First-principles data

compound  space group  case  method  remark  result  expt.
RuCeSiH  P4/nmm  -  DFT-PBEsol  -  density of states within about 0.2 eV of the Fermi level 1.253 states/eV per atom; spin polarisation near the Fermi level 35.29 %; largest spin moment on one atom 0.333 μB  ordered moment = 1.68 μB (for Ce, 1.5 K, neutron powder diffraction)
CoCl₃  R3̄  -  rev-vdW-DF2  -  volume 19.7 Å³/atom  -
NiPtBa₆  P3̄1c  -  PET-OMat-S (machine-learned potential)  -  lowest optical phonon at the zone centre (negative if imaginary) 22.65 cm⁻¹  -
Al₃Cu₃Ni₃NbTi₂  Imm2  -  MACE-MPA-0 (machine-learned potential)  -  shear modulus (Hill average) 57.73 GPa; Young's modulus (Hill average) 154.4 GPa; highest zone-centre vibration of the computed cell 311.0 cm⁻¹; energy of mixing from TiNiCuAl and NbNiCuAl in the F-43m structure -2.530 meV/atom; Poisson's ratio (Hill average) 0.338; longitudinal speed of sound in a polycrystal 5.984 km/s  -
RuIr3  P63/mmc  (10-11) surface, 9.6 Å film  r2SCAN+SOC  -  work function 4.90 eV  -
Pt₂La₂SiGe₃  Amm2  -  DFT-r2SCAN  -  energy of formation -1.01 eV/atom  -
Mn₂GeBr₆  C2/m  two-dimensional crystal, 2-layer slab  rVV10  -  cleavage energy 0.27 J/m2  -
PbIn₂F₄  I4/mmm  two-dimensional crystal, 1-layer-thick film  DFT-HSE06  -  computed band gap 3.35 eV  -
Cu₂RuY₈  -  (110)-oriented slab, with a thickness of about 10 Å, orientation given in the ordered crystal's own axes  DFT-HSE06  -  computed band gap 0.00 eV  -
Co₆HfGe₄Si₂  P312  Ga_{Ge} center (site 1 of 3), 1 in every 12 substituted  DFT-r2SCAN  -  lattice constant a 4.949 Å; lattice constant c 7.623 Å; mean distance from the doped site to its 6 nearest neighbours 2.400 Å; change in volume per atom 0.039 %  -
WNa₃O₄Cl  P4/nmm  P_{O} center, 1 in every 16 substituted  WC  doubtful: it includes the strain energy of another functional's geometry  substitution energy 5.84 eV  -
AuCo₂Sc₄(0001) surface  R3̄m  14.2 Å thick film  DFT-HSE06  -  computed band gap 0.00 eV  -
Ge3Si  Cm  neutral Si-on-Ge antisite (site 5 of 12), 64-atom cell, Si-rich  DFT-HSE06  doubtful: it includes the strain energy of another functional's geometry  defect formation energy 0.03 eV  -
pyroxene-type GaBiO₃(001) surface  -  14.9 Å thick film  r2SCAN+SOC  -  electron affinity 3.01 eV  -
Bi₂BaO₆  Fddd  Mo_{Bi} center, 1 in every 8 substituted  DFT-PBEsol  -  substitution energy -4.37 eV  -
W₂Nb₂O₁₁  R3̄m  two-dimensional crystal, 2-layer slab  HSE06+D3  -  mean distance to the nearest neighbour 1.808 Å; height between the outermost atoms 17.73 Å; mean spacing of the layers 8.566 Å  -
In3Ga2AlAs6  P1  Si substituting for As (site 1 of 3), 1 in 18  PET-OMat-S (machine-learned potential)  -  substitution energy 1.17 eV  -
Hf2TaSe6  -  sheet  vdW-DF2  -  density of states within about 0.4 eV of the Fermi level 0.403 states/eV per atom  -
CrMoW₃N₅  P3m1  -  MS-PBEl  -  density of states within about 0.4 eV of the Fermi level 0.649 states/eV per atom  -
Fe₄RuTi₅  P4/mmm  -  DFT-r2SCAN  -  volume 13.1 Å³/atom  -
Hg₂CdS₃  Cmc2₁  -  DFT-PBEsol  -  shear modulus (Hill average) 16.07 GPa; Young's modulus (Hill average) 44.28 GPa; Poisson's ratio (Hill average) 0.378; longitudinal speed of sound in a polycrystal 3.488 km/s; transverse speed of sound in a polycrystal 1.547 km/s; elastic Debye temperature 177.5 K  -
NbSi₇C₈  P4̄m2  -  DFT-PBEsol  -  density of states within about 0.4 eV of the Fermi level 0.260 states/eV per atom  -
Au₂Sr₂Sb  Immm  Bi_{Sb} center, 25% Bi doping  DFT-HSE06  -  density of states within about 0.4 eV of the Fermi level 0.396 states/eV per atom  -
Au₂CaBaAs₂(112̄0) surface  P3̄m1  4.5 Å thick film  DFT-HSE06  -  computed band gap 1.16 eV  -